DFT results

ThFe2H2 (space group P6/mmm, No. 191) by DFT (LDA) → calculated bandgap energy 0.00 eV
ordered Sc0.8In0.2N (space group Immm, No. 71) by DFT (r2SCAN) → volume per atom 11.7 Å³/atom
wurtzite ZnSe (space group P6_3mc, No. 186) by DFT (r2SCAN) → volume per atom 22.6 Å³/atom [experimental value: volume 22.39 Å³/atom (diffraction)]
NiP (space group P6_3/mmc, No. 194) by MACE-MPA-0 (machine-learned potential) → lowest zone-centre optic mode frequency (negative when imaginary) 36.88 cm^-1
MgCd2GeO4 (space group P3m1, No. 156) by MACE-MPA-0 (machine-learned potential) → elastic constant C11 99.39 GPa, elastic constant C12 72.00 GPa, elastic constant C13 47.32 GPa, elastic constant C33 110.1 GPa, elastic constant C44 2.51 GPa
MgSe (space group P6_3mc, No. 186), +1.2% shear strain between [11-20] and [1-100] by DFT-PBE → strain energy per atom 0.205 meV atom⁻¹, shear stress component 0.207 GPa
RhPtPb4 (space group Cmme), +1% uniaxial strain along [100] by DFT-PBE (remark: doubtful) → mean density of states in a window of roughly ±0.4 eV centred on E_F 0.526 states/eV per atom
MnFeNi2 (space group Imm2, No. 44), +1% biaxial strain in the (001) plane by DFT-PBEsol → mean density of states in a window of roughly ±0.4 eV centred on E_F 1.373 states/eV per atom, maximum spin magnetic moment on a single atom 2.310 μ_B, strain energy per atom 1.923 meV atom⁻¹, half-trace of the in-plane stress tensor (compression negative) 2.735 GPa
FeNiTi2O6 (space group R3, No. 146), +1% biaxial strain in the (0001) plane by SevenNet-0 (machine-learned potential) → strain energy per atom 1.636 meV atom⁻¹, half-trace of the in-plane stress tensor (compression negative) 2.484 GPa
TiVSi2 (space group Pmm2, No. 25) by DFT (LDA) → lowest zone-centre optic mode frequency (negative when imaginary) 109.6 cm^-1
ordered WS1.5Se0.5, freestanding sheet, on the lattice of Ti2S3Se by hybrid DFT (HSE06) → calculated bandgap energy 1.38 eV
MnS2 (space group Pnnm, No. 58), +4.5% biaxial strain in the (001) plane by DFT-PBE → total magnetic moment per atom 0.00 μB per atom
Zn2SnGeO6 (space group R3) by DFT-PBE → heat of formation -1.49 eV per atom
ordered Sc0.5Ga0.5N (space group P4/mmm, No. 123), -2.4% uniaxial strain along [100] by PET-OMAD-S (machine-learned potential) → strain energy per atom 8.103 meV atom⁻¹, uniaxial normal stress (compression negative) -10.60 GPa
Bi3SbSeTe5 (space group Cm), +2% biaxial strain in the (100) plane, other dimensions held by GFN1-xTB (tight binding) → strain energy per atom 6.847 meV atom⁻¹, half-trace of the in-plane stress tensor (compression negative) 1.757 GPa
ThCr2B6 (space group Immm) by DFT (r2SCAN) → calculated bandgap energy 0.00 eV
WVO4 (space group Cmmm), +0.5% uniaxial strain along [010] by DFT-PBE → unit-cell edge length a 6.646 Å, b lattice parameter 6.887 Å, c 2.857 Å, mass density 7.589 g/cm3, average nearest-neighbor distance 1.970 Å, minimum distance from O to its nearest neighbors 1.942 Å
PbGeCSe (space group P3m1) by rev-vdW-DF2 → heat of formation 0.35 eV per atom
β-Ge3N4 by DFT-PBE (remark: doubtful) → heat of formation -0.04 eV per atom [experimental value: Ge3N4 (phase not stated): formation enthalpy -15.1 kcal/mol (298 K)]
rhombohedral Bi (space group R-3m) by SCAN → volume per atom 35.2 Å³/atom [experimental value: volume 35.38 Å³/atom (diffraction)]
CrTaTe4 (space group Cmmm) by DFT-PBEsol → volume per atom 26.7 Å³/atom
HfO2 (space group P4_2/nmc, No. 137), +2% biaxial strain in the (001) plane by DFT-PBEsol → strain energy per atom 15.48 meV atom⁻¹, half-trace of the in-plane stress tensor (compression negative) 11.56 GPa
Co3NiSi8 (space group Pm-3m) by PET-OMat-S (machine-learned potential) → heat of formation -0.44 eV per atom
Ga3AlP4 (space group P3m1), on the lattice of Ga3AlAs4 by DFT-PBEsol → hole effective mass (harmonic mean over directions) 0.206 m₀